{"compound": "hafnium zirconium carbide HfZrC", "space_group": "No. 12", "method": "DFT-r2SCAN", "E_form [eV atom⁻¹]": -0.7}
{"compound": "intermetallic Gd₂Co₂Al", "space_group": "No. 71", "method": "DFT-r2SCAN", "elastic shear modulus [GPa]": 31, "Young's modulus [GPa]": 82}
{"compound": "rhodochrosite (MnCO₃)", "space_group": "No. 167", "system": "temperature: 300", "method": "Boltzmann equation in the hybrid HSE06", "mean relative phonon linewidth at 300 K (BTE, HSE06) [%]": 1.95, "relative weight of the Wigner coherence term in κ_lat at 300 K (BTE with the HSE06 hybrid functional) [%]": 6.11}
{"compound": "Sc3Ir2", "space_group": "P-3m1", "method": "DFT-r2SCAN", "E_form [eV atom⁻¹]": -0.9}
{"compound": "intermetallic CsAu₂Sn₂", "space_group": "No. 139", "method": "DFT-r2SCAN", "E_form [eV atom⁻¹]": -0.2}
{"compound": "Ca3Ti2O7", "space_group": "Cmc21", "experimental value": "band gap = 3.94 eV (single crystal, 300 K, optical absorption)", "method": "DFT-HSE06", "calculated band gap [eV]": 4.1}
{"compound": "silver magnesium tin sulfide Ag₂MgSnS₄", "space_group": "No. 111", "method": "AMSET without the carriers' screening of phonons (r²SCAN's bands fitted to HSE06's, with spin-orbit coupling)", "ratio of POP to total scattering rate for electrons in the pristine crystal at T = 600 K [%]": 93, "best-to-worst-axis S²σ ratio at 600 K from AMSET, at the electron concentration that maximizes the best-axis S²σ": 1.1, "AMSET-calculated best-axis power factor (PF) at 600 K, maximized over electron concentration [μW/(cm K²)]": 6.6, "σ (AMSET, ne = 10¹⁹ cm⁻³, T = 600 K) [S/cm]": 82, "electron mobility at n = 10¹⁹ cm⁻³ and 600 K (AMSET) [cm²/Vs]": 51}
{"compound": "calcium gallium telluride CaGa₂Te₄", "space_group": "No. 66", "method": "DFT-r2SCAN", "electronic dielectric permittivity εel (r2SCAN meta-GGA)": 8.70}
{"compound": "MgNiP", "space_group": "Pnma", "method": "DFT-r2SCAN", "elastic shear modulus [GPa]": 60, "Young's modulus [GPa]": 156}
{"compound": "ScInO3", "space_group": "P63cm", "method": "DFT-HSE06", "calculated Eg (direct) [eV]": 3.66}
{"compound": "magnesium gallium selenide Mg₃Ga₂Se₆", "space_group": "No. 146", "method": "MPB, on r²SCAN+rVV10 with the gap of HSE06", "min. wavelength for anomalous dispersion (negative β2) in a waveguide [nm]": 812}
{"compound": "SnO", "space_group": "Cmce", "experimental value": "SnO (P4/nmm): formation enthalpy = -68.4 kcal/mol, or -1.48 eV/atom (single crystal, 298 K)", "method": "r²SCAN+rVV10", "E_form [eV atom⁻¹]": -1.3}
{"compound": "ordered Cd₀.₅Zn₀.₅Se₀.₅S₀.₅", "space_group": "No. 160", "method": "DFT-r2SCAN", "cell volume per atom [Å^3/atom]": 24}
{"compound": "silver magnesium gallium telluride AgMg₂GaTe₄", "space_group": "No. 121", "method": "DFT-r2SCAN", "r2SCAN Boltzmann-transport lattice thermal conductivity κl along the best-conducting direction at 300 K [W/(m·K)]": 2.72}
{"compound": "zirconium copper silicide Zr₂CuSi₂", "space_group": "No. 12", "system": "(112) slab", "method": "DFT-r2SCAN", "work function φ [eV]": 4.3}
{"compound": "Zn5SeS4", "space_group": "I-4m2", "system": "temperature: 300, mass of: Se, mass: 32.1", "method": "Boltzmann equation in r²SCAN, with Se's mass set to 32.1", "coherence fraction κC/(κP + κC) at 300 K from r2SCAN BTE calculations with one element's mass modified [%]": 1.14, "Γ_4ph/Γ_total of heat-carrying phonons at 300 K (r2SCAN, BTE, mass of one element changed) [%]": 21.0, "mean free path above which phonons carry half of the heat at 300 K (Boltzmann transport equation, r²SCAN, altered mass for one element) [nm]": 280.0, "κL along a at 300 K (BTE, r2SCAN, one element's mass modified) [W/(m·K)]": 29.49, "b-axis lattice thermal conductivity at 300 K (BTE, r2SCAN) with the atomic mass of one element changed [W/(m·K)]": 29.49, "κL along c at 300 K (r2SCAN BTE, mass of one atomic species changed) [W/(m·K)]": 24.29}
{"compound": "intermetallic SmAg₂Zn₃", "space_group": "No. 191", "method": "DFT-r2SCAN", "elastic shear modulus [GPa]": 41, "Young's modulus [GPa]": 108}
{"compound": "calcium cadmium arsenide CaCd₂As₂", "space_group": "No. 164", "method": "DFT-r2SCAN", "E_form [eV atom⁻¹]": -0.7}
{"compound": "mercury tin arsenide HgSnAs₂", "space_group": "No. 122", "method": "r²SCAN+rVV10", "r2SCAN BTE mean free path Λ50 at 50% thermal conductivity accumulation at 300 K [nm]": 11.4, "four-phonon contribution to the total scattering rate of heat-carrying phonons at 300 K (BTE, r2SCAN) [%]": 38.3}
{"compound": "barium lanthanum oxide Ba₂LaO₃", "space_group": "No. 71", "system": "(105) slab", "method": "DFT-r2SCAN", "γ_surf [J m-2]": 0.5}
{"compound": "InSnBr3", "space_group": "R3c", "method": "r²SCAN+rVV10", "elastic shear modulus [GPa]": 3, "Young's modulus [GPa]": 9}
{"compound": "titanium tin oxide Ti₂SnO₆", "space_group": "No. 162", "method": "r²SCANh", "magnetization M [Bohr magnetons per atom]": 0.0}
{"compound": "TiTa3", "space_group": "Immm", "method": "r²SCAN, from the Fermi surface", "⟨ħω_p⟩ [eV]": 5.15}
{"compound": "intermetallic Nb₃Mo₃AlSn", "space_group": "No. 146", "system": "(10-11) slab", "method": "r²SCAN+rVV10", "γ_surf [J m-2]": 2.7}
{"compound": "Sc5AsSe4", "space_group": "I4/m", "method": "DFT-r2SCAN", "α²F-weighted log-average phonon energy from r2SCAN [meV]": 17.4, "r2SCAN London penetration depth λL in the clean limit [nm]": 50, "coherence length ξ of the defect-free superconductor calculated with the r2SCAN functional [nm]": 284, "superconducting gap variation over the Fermi surface (r2SCAN) [%]": 55, "r2SCAN-calculated λ × mean-squared phonon energy [meV²]": 196}
{"compound": "ZrHSe", "space_group": "No. 187", "method": "r²SCAN+rVV10", "calculated band gap [eV]": 0.0}
{"compound": "intermetallic Fe₂Co₃Al", "space_group": "No. 164", "method": "DFT-r2SCAN", "ratio of the two largest principal plasma energies (smaller/larger)": 1, "flat-surface solar absorptance [%]": 41, "light transmittance τv of a layer of thickness 10 nm under daylight illumination [%]": 20, "−ε1/ε2 at 300 nm": 0.66, "optical reflectivity at a wavelength of 300 nm [%]": 57, "reflectivity difference ΔR between polarisations at λ = 300 nm [points]": 0}
{"compound": "Ca2Pt2Ge", "space_group": "C2/c", "system": "(110) surface", "method": "DFT-r2SCAN", "work function φ [eV]": 2.4}
{"compound": "intermetallic MgAl", "space_group": "No. 123", "method": "r²SCAN+rVV10", "elastic shear modulus [GPa]": 38, "Young's modulus [GPa]": 94}
{"compound": "CuHg₂BS₄", "space_group": "No. 82", "system": "(110) slab", "method": "DFT-r2SCAN", "γ_surf [J m-2]": 0.3}
{"compound": "CeOBr₂", "space_group": "No. 194", "method": "AMSET without the carriers' screening of phonons (r²SCAN's bands fitted to HSE06's, with spin-orbit coupling)", "ratio of POP to total scattering rate for electrons in the pristine crystal at T = 600 K [%]": 80, "best-to-worst-axis S²σ ratio at 600 K from AMSET, at the electron concentration that maximizes the best-axis S²σ": 20.7, "AMSET-calculated best-axis power factor (PF) at 600 K, maximized over electron concentration [μW/(cm K²)]": 0.8, "σ (AMSET, ne = 10¹⁹ cm⁻³, T = 600 K) [S/cm]": 0.00, "electron mobility at n = 10¹⁹ cm⁻³ and 600 K (AMSET) [cm²/Vs]": 0.0}
{"compound": "Ca₃Ge₂O₇", "space_group": "No. 36", "system": "temperature: 300, grain: 20, mass of: Ge, mass: 118.7", "method": "Boltzmann equation in r²SCAN, with Ge's mass set to 118.7", "coherence fraction κC/(κP + κC) at 300 K from r2SCAN BTE calculations with one element's mass modified [%]": 17.51, "Γ_4ph/Γ_total of heat-carrying phonons at 300 K (r2SCAN, BTE, mass of one element changed) [%]": 6.8, "mean free path above which phonons carry half of the heat at 300 K (Boltzmann transport equation, r²SCAN, altered mass for one element) [nm]": 36.2, "κL along a at 300 K (BTE, r2SCAN, one element's mass modified) [W/(m·K)]": 4.35, "b-axis lattice thermal conductivity at 300 K (BTE, r2SCAN) with the atomic mass of one element changed [W/(m·K)]": 5.05, "κL along c at 300 K (r2SCAN BTE, mass of one atomic species changed) [W/(m·K)]": 5.34}